Calculated properties

compound	symmetry	case	theory	remark	result	experimental value
HfGeSi4N8	Pm	-	MACE-MPA-0 (machine-learned potential)	-	volume 11.9 A^3/atom	-
WTi3Si3Ge	Pm	-	PBE	-	formation energy per atom -0.36 eV atom⁻¹	-
Pd2Sb2TeSe	P21	-	PBEsol	-	N(E) within ~0.4 eV of EF 0.418 states/eV per atom; formation energy referenced to the P213 phases of PdSbSe and PdSbTe 12.97 meV/atom	-
Si2CN4 (100)	Aea2, orthorhombic	13.8 Å slab	LDA	-	calculated minimum vertical band gap 3.623 eV	-
LiNbO3	C2/c	(001) surface, 4.9 Å film	PBEsol	-	IP 6.32 eV	-
1H-AlCaSi (11-20)	-	8.4 Å slab	PBE+D3	doubtful: it includes the strain energy of another functional's geometry	specific surface energy 1.20 J/m2	-
rutile MnF2	P42/mnm	(001) surface, 8.3 Å film	PBEsol+U	not the ground state	IP 5.28 eV	-
Cu2HgZn	Pmmm	(110) surface, 8.6 Å film	PBE	-	vacuum work function 4.50 eV	-
ordered Bi2S1.5Se1.5	C2/m, monoclinic	2D form, 1 layer thick	r2SCAN+D3(BJ)	-	electron affinity 5.07 eV	-
Cs4Au6S5	P31m	neutral S vacancy (3-fold site), 30-atom cell, from the pure elements	PBE	-	formation energy 1.54 eV	-
Al2NiCo (001)	P21, monoclinic	4.6 Å slab	PBEsol	-	N(E) within ~0.2 eV of EF 0.898 states/eV per atom	-
HfGeO4 (hafnium germanate)	P21/m, monoclinic	-	MACE-MPA-0+D3(BJ) (machine-learned potential)	-	volume 11.2 A^3/atom	HfGeO4 (I41/a): volume 10.34 Å³/atom (diffraction)
NiFe5	Cmmm, orthorhombic	-	PBEsol	-	volume 10.8 A^3/atom	-
SnGe2O6	C2, monoclinic	-	HSE06@PBE	-	calculated VBM–CBM gap 4.46 eV	-
ordered Cd0.5Zn0.5S0.5Se0.5	P3m1, trigonal	Te at the S position (Te_{S}), 1 in every 9 substituted	HSE06@PBE	-	calculated largest eigenvalue gap in the neighborhood of the Fermi level 1.554 eV; calculated E_gap (HOMO-LUMO) 1.554 eV	Cd0.5Zn0.5S0.5Se0.5 (wurtzite, P63mc): band gap 2.45 eV (film, 300 K, optical transmission)
In (indium metal)	-	film, in (001) orientation,, ≈12-Å-thick layer	LDA	doubtful	N(E) within ~0.2 eV of EF 0.487 states/eV per atom	-
Mo2W (10-10)	P-3m1, trigonal	3.8 Å slab	LDA	-	calculated VBM–CBM gap 0.00 eV	-
Hg2Mg (100)	I4/mmm, tetragonal	3.9 Å slab	PBE	-	calculated VBM–CBM gap 0.00 eV	bulk Hg2Mg (tI6 (MoSi2), I4/mmm): band gap 0 eV (a metal, no gap)
MgSr2H6 (10-10)	P-3m1, trigonal	14.1 Å slab	PBE0@PBE	-	calculated VBM–CBM gap 3.13 eV	-
GaSb (gallium(III) antimonide)	P4/nmm, tetragonal	-	PBE	-	lattice parameter along the a axis 4.519 angstrom; ρ_calc 6.109 g/cm3; ⟨dNN⟩ 2.833 angstrom; average distance d_avg from Sb to the 4 nearest atoms 2.833 angstrom	GaSb (zincblende, F-43m): density 5.62 g/cm³
ordered LiTa0.75Nb0.25O3	R3, rhombohedral	-	r2SCAN	doubtful	effective mass of electrons 1.31 m₀	-
TeMoO6	P4/mmm, tetragonal	-	LDA	-	ρ_calc 4.982 g/cm3; ⟨dNN⟩ 1.876 angstrom; lattice parameter along the a axis 5.320 angstrom; cell parameter along the c axis 3.764 angstrom; average distance d_avg from Te to the 5 nearest atoms 1.886 angstrom	-
Li6CuAl	P-6m2	-	r2SCAN	-	N(E) within ~0.4 eV of EF 0.346 states/eV per atom	-
TiNiGe	Pnma	-	PBEsol	-	lattice parameter along the a axis 6.183 angstrom; b lattice parameter 3.705 angstrom; cell parameter along the c axis 7.076 angstrom; ρ_calc 7.343 g/cm3; ⟨dNN⟩ 2.424 angstrom; shortest nearest-neighbor distance 2.341 angstrom	a = 6.244, b = 3.747, c = 7.147 Å (powder, experimental cell quoted from ICSD 53862, on the paper's own axes), density 7.11 g/cm³ (NiTiSi type, 293 K, X-ray density, X-ray diffraction)
CaP3 (calcium triphosphide)	C2/m, monoclinic	-	TPSS	-	N(E) within ~0.4 eV of EF 0.043 states/eV per atom	-
CaTaO3	Pm-3m	neutral Ca vacancy, 40-atom cell, from the pure elements	PBEsol	doubtful	formation energy 0.06 eV	-
NbTiN2	P-6m2, hexagonal	-	MACE-MPA-0 (machine-learned potential)	-	volume 10.2 A^3/atom	-
c-boron nitride (110)	-	11.5 Å slab	r2SCAN	-	⟨dNN⟩ 1.528 angstrom; film thickness (nucleus to nucleus) 10.21 angstrom; shortest nearest-neighbor distance 1.453 angstrom	-
FeNiAs4	R-3m	(11-20) surface, 6.1 Å film	LDA	doubtful	vacuum work function 4.95 eV	-
Al2PdAg (110)	Fm-3m, cubic	8.9 Å slab	PBE	-	calculated VBM–CBM gap 0.00 eV	-
Pt2CoFe	P4mm, tetragonal	-	PET-OMat-S (machine-learned potential)	-	volume 13.6 A^3/atom	-
wurtzite indium(III) nitride	-	C at the N position (C_{N}), 1 in every 18 substituted	SevenNet-l3i5 (machine-learned potential)	-	substitution energy 2.20 eV	-